When GeSe (orthorhombic (GeS-type, Pnma)) is measured, the ionisation energy is 5.47 eV (photoemission). According to HSE06, a sheet of α-GeSe [Pnma] (2 layers) has a valence band maximum below the vacuum level of 4.8 eV.
At the rev-vdW-DF2 level, a 2D slab of InGaSe₂ [P3̄m1] (1 layer) (remark: doubtful) shows a valence band maximum below the vacuum level of 6.2 eV.
According to GGA-PBEsol, a slab model of the (112̄0) surface of LiGaS₂ (about 8 Å thick (on the ordered crystal's own axes)) has a valence band maximum below the vacuum level of 6.1 eV.
At the GGA-PBEsol level, a (112̄0) slab of Pb₄SnSe₄Te [R3m] (4.3 Å film) shows a valence band maximum below the vacuum level of 4.7 eV.
At the HSE06@PBE level, a (001) slab of WSBr [F4̄3m] (10.1 Å film) shows a valence band maximum below the vacuum level of 4.9 eV.
At the LDA level, the (10-10) surface of Sn3SeTe2 [P-3m1] (7.6 Å film) shows a valence band maximum below the vacuum level of 5.0 eV.
According to GGA-PBEsol, a (112̄0) slab of In₂CO [P6̄m2] (3.9 Å film) has a valence band maximum below the vacuum level of 4.8 eV.
According to PBEsol+D3, the (11-20) surface of CuPt-ordered Ga2PAs [R3m] (7.8 Å film) has a valence band maximum below the vacuum level of 5.2 eV.
According to r²SCAN, a (100) slab of Ag₃PS₄ [Pmn2₁] (15.1 Å film) has a valence band maximum below the vacuum level of 5.8 eV.
At the HSE06@PBE level, a (112̄0) slab of ZnSiN₂ [R3m] (6.1 Å film) shows a valence band maximum below the vacuum level of 6.6 eV.
When TlI (Cmcm) is measured, the ionisation energy is 5.6 eV (p-type). According to GGA-PBEsol, a (110) slab of CsCl-type TlI [Pm3̄m] (5.9 Å film) has a valence band maximum below the vacuum level of 5.4 eV.
At the GGA-PBEsol level, a (112̄0) slab of 2H delafossite CuAlO₂ (4.3 Å film) shows a valence band maximum below the vacuum level of 4.6 eV.
According to r²SCAN, a (112̄0) slab of HgCdSTe [R3m] (6.7 Å film) has a valence band maximum below the vacuum level of 5.5 eV.
At the PBEsol+D3(BJ) level, a (010) slab of LiBC₅ [Amm2] (15.3 Å film) shows a valence band maximum below the vacuum level of 5.0 eV.
According to GGA-PBE, a (110) slab of pyrite-type ZnSe₂ [Pa3̄] (6.6 Å film) has a valence band maximum below the vacuum level of 5.0 eV.
According to GGA-PBEsol, a (010) slab of SnSiO₄ [Cmmm] (6.5 Å film) has a valence band maximum below the vacuum level of 7.6 eV.
Experimentally, GaSb (F-43m) has an ionisation energy of 4.76 eV. At the LDA level, a (112̄0) slab of wurtzite GaSb [P6₃mc] (8.5 Å film) shows a valence band maximum below the vacuum level of 5.0 eV.
According to LAK, a (112̄0) slab of K₄ZnP₂ [R3̄m] (11.3 Å film) has a valence band maximum below the vacuum level of 2.8 eV.
At the GGA-PBE level, a (001) slab of monoclinic InGaO₃ (5.9 Å film) shows a valence band maximum below the vacuum level of 6.7 eV.
According to LDA, a 2D slab of r-BN [R3m] (3 layers) (remark: doubtful) has a valence band maximum below the vacuum level of 6.3 eV.
When MoS2 (2H monolayer, P63/mmc) is measured, the ionisation energy is 6.02 eV (monolayer, UPS). According to r²SCAN, a 2D slab of 3R-MoS₂ [R3m] (2 layers) (remark: doubtful) has a valence band maximum below the vacuum level of 5.6 eV.
According to GGA-PBEsol, a 2D slab of Mo₄Te₃SSe₄ (remark: doubtful) has a valence band maximum below the vacuum level of 5.0 eV.
According to r²SCAN, the (11-20) surface of MgSiN2 [P3m1] (7.7 Å film) has a valence band maximum below the vacuum level of 4.9 eV.
Experimentally, the (10-10) surface of ZnO (P63mc) has an ionisation energy of 7.82 eV ((10-10) face). At the GGA-PBE level, a (101̄0) slab of B4 ZnO (8.5 Å film) shows a valence band maximum below the vacuum level of 5.8 eV.